First-principles data

GGA-PBE gives WC-type niobium mononitride (uniaxial strain ε = +2% along [11-20]) a calculated band gap of 0.00 eV. As measured, unstrained NbN (Fm-3m) has a band gap of 0 eV (a metal, no gap).
PBE+D3 gives trigonal Mg2N2Pb (No. 164) (at the lattice parameters of CaMg2N2) (remark: doubtful: the gap is so narrow that the bands may be crossed or inverted) a calculated band gap of 0.11 eV.
PBE0@PBE predicts that silver indium telluride chalcopyrite has a calculated band gap of 1.52 eV. Experiment gives it a band gap of 0.93 eV.
r²SCAN gives tetragonal calcium chromate (No. 141) a calculated band gap of 2.53 eV.
GW (G0W0@PBEsol) predicts that zinc-blende ZnSe (F-43m) (at 0.5 GPa) has a calculated band gap of 2.37 eV. When ZnSe (F-43m) at ambient pressure is measured, the band gap is 2.6 eV (0 K).
GW (G0W0@PBEsol) gives tetragonal GePt2SiTi2 (No. 115) ([001], [110] shear strain component = +4.5%) a calculated band gap of 1.06 eV.
HSE06@PBE gives rhombohedral perovskite potassium niobium oxide (at p = 6 GPa) a calculated band gap of 3.80 eV.
GGA-PBE predicts that monoclinic niobium diphosphide (No. 12) has a calculated band gap of 0.00 eV.
GW (G0W0@PBE) predicts that AlBNP (P3m1) has a calculated band gap of 2.11 eV.
mBJ predicts that indium(III) phosphide (uniaxial [111] strain of +2.4%, laterally clamped) has a calculated band gap of 1.41 eV. In the lab, unstrained InP (F-43m) shows a band gap of 1.41 eV.
GGA-PBEsol predicts that α-beryllia has a calculated band gap of 7.47 eV. Measurements on BeO (P63mc) find a band gap of 10.6 eV (wurtzite).
HSE03 gives rock-salt boron phosphide a calculated band gap of 0.00 eV. In experiments on BP (adamantine, F-43m), the band gap is 2.0 eV (300 K).
HSE predicts that w-BN (P63mc) (+0.75% shear strain between [11-20] and [0001]) has a calculated band gap of 6.53 eV. Experiment gives unstrained BN (phase not stated) a band gap of 6.4 eV (300 K, indirect).
r²SCAN+D3(BJ) predicts that GeC (R-3m) (+2% uniaxial strain along [1-100]) has a calculated band gap of 0.62 eV.
GGA-PBEsol gives tetragonal Al2GaN3 (No. 139) (uniaxial [100] strain of +3%, laterally clamped) a calculated band gap of 2.31 eV. In the lab, Al2GaN3 (alloy, P63mc) shows a band gap of 4.87 eV (film, optical transmittance and reflectance).
GGA-PBEsol predicts that tetragonal C2SiTi (No. 115) (-2% (110) biaxial strain) has a calculated band gap of 0.16 eV.
GW (G0W0@PBE) predicts that Cu2O (Pn-3m) (at 15 GPa) has a calculated band gap of 0.77 eV. In the lab, Cu2O (cuprite, Pn-3m) at ambient pressure shows a band gap of 2.2 eV.
r²SCAN+rVV10 predicts that tetragonal AlNaSi (No. 129) has a calculated band gap of 0.00 eV. In the lab, it shows a band gap of 0 eV (a metal, no gap).
GW (G0W0@PBE) predicts that LiScS2 (R-3m) (+2.25% uniaxial strain along [1-100]) has a calculated band gap of 2.90 eV.
GW (G0W0@LDA) gives rock-salt sodium bromide (No. 225) (+1% (111) biaxial strain) a calculated band gap of 6.52 eV. In experiments on unstrained NaBr (NaCl structure, Fm-3m), the band gap is 7.5 eV (approximate value).
LDA predicts that marcasite iron ditelluride (No. 58) has a calculated band gap of 0.00 eV. Experimentally, it has a band gap of 0.35 eV (electrical transport).
HSE06@PBE gives cubic boron arsenide (uniaxial strain ε = +3% along [111]) a calculated band gap of 1.74 eV. Experimentally, unstrained BAs (zincblende, F-43m) has a band gap of 1.82 eV.
WC predicts that Ta (Im-3m) has a calculated band gap of 0.00 eV. As measured, it has a band gap of 0 eV (a metal, no gap).
PBE+SOC gives PbF2 (Fm-3m) a calculated band gap of 4.28 eV. In the lab, it shows a band gap of 5.0 eV (cubic).